{"formula": "orthorhombic NbRuIrCo", "sg": "Pmmm", "case": "under an applied pressure of 4.5 GPa", "xc": "DFT-PBEsol", "lowest zone-center optical phonon frequency (negative if imaginary) [cm-1]": 150.6}
{"formula": "orthorhombic InHCl", "sg": "Immm", "case": "cell parameters taken from InHBr", "xc": "DFT-PBEsol", "orientationally averaged electronic relative permittivity εr,∞": 4.157, "n_avg (long-wavelength limit, mean over directions)": 2.039}
{"formula": "cubic Ca3SiO5", "sg": "P-43m", "experimental value": "Ca3SiO5 (Cm): volume = 13.36 Å³/atom (diffraction)", "xc": "rigid-ion Morse (force field)", "cell volume per atom [A^3/atom]": 14.0}
{"formula": "tetragonal Ba5Ga", "sg": "P4/mmm", "xc": "MACE-MPA-0 (machine-learned potential)", "incompressibility [GPa]": 13}
{"formula": "trigonal SrAl2C2", "sg": "P-3m1", "case": "(0001) biaxial strain, ε = +0.8%", "xc": "DFT-r2SCAN", "unit-cell edge length a [Å]": 3.547, "c-axis length [Å]": 6.569, "density ρ [g/cm^3]": 3.843, "avg. NN distance rNN [Å]": 2.251, "shortest bond length from Al to its first coordination sphere [Å]": 2.102, "maximum distance from Al to its first-shell neighbors [Å]": 2.130}
{"formula": "orthorhombic Sc2ZnSb", "sg": "Amm2", "xc": "rSCAN", "remark": "doubtful: it includes the strain energy of another functional's geometry", "formation enthalpy [eV per atom]": -0.70}
{"formula": "BaAg2HfS4", "sg": "I222", "xc": "DFT-PBEsol", "conduction-band effective mass [m_0]": 0.63}
{"formula": "trigonal MnPd2O6", "sg": "P-31m", "xc": "r2SCAN+rVV10+SOC", "magnetic moment per atom [Bohr magnetons per atom]": 0.33}
{"formula": "Ge3C", "sg": "P-3m1", "case": "on the lattice of Si3C", "xc": "DFT-PBEsol", "calculated E_gap [eV]": 0.00}
{"formula": "BaYF5", "sg": "P4/mmm", "xc": "DFT-r2SCAN", "lowest zone-center optical phonon frequency (negative if imaginary) [cm-1]": 94.58, "orientationally averaged electronic relative permittivity εr,∞": 2.548, "n_avg (long-wavelength limit, mean over directions)": 1.596, "birefringence (ne − no)": -0.025}
{"formula": "orthorhombic K2MgTe2", "sg": "Ibam", "xc": "PET-OMAD-S+D3(BJ) (machine-learned potential)", "remark": "without LO-TO splitting", "maximum zone-center phonon frequency (no LO-TO splitting) [cm-1]": 307}
{"formula": "Ti2PdAu", "sg": "Fm-3m", "xc": "WC", "formation enthalpy [eV per atom]": -0.40}